Calculated properties

Formula & Space group & Case & observed & Functional & Volume [Å³ per atom] \\
\hline
Ba3CaSe4 & P4/mmm & -3% [110] uniaxial strain & - & r2SCAN & 33.7 \\
Ta6NiPt & Pm-3 & - & - & HISS & 16.6 \\
WPt5 & P-62m & - & - & SevenNet-0 (machine-learned potential) & 15.7 \\
K2S & Pnma & - & K2S (Fm-3m): volume = 33.65 Å³/atom (diffraction) & r2SCAN+D4 & 30.2 \\
Li2BeSiTe4 & I-4 & - & - & HISS & 27.1 \\
Cu2CrS4 & I-42m & at 8 gigapascals & - & LDA & 15.6 \\
Fr2SeS2 & Cmc2_1 & - & - & PET-MAD-S 1.6+D3(BJ) (machine-learned potential) & 36.5 \\
InBSb2 & P-4m2 & - & - & vdW-DF-cx & 26.1 \\
Co2Si & Fm-3m & biaxially strained by -1% in the (001) plane & unstrained Co2Si (Pnma): volume = 10.89 Å³/atom (diffraction) & PET-OMat-S (machine-learned potential) & 12.1 \\
MgY3O & Pm-3m & - & - & r2SCAN & 22.6 \\
Zn5Se4Te & R3m & - & - & r2SCAN & 23.9 \\
NbSn3S8 & P-3m1 & - & - & r2SCAN+rVV10 & 22.7 \\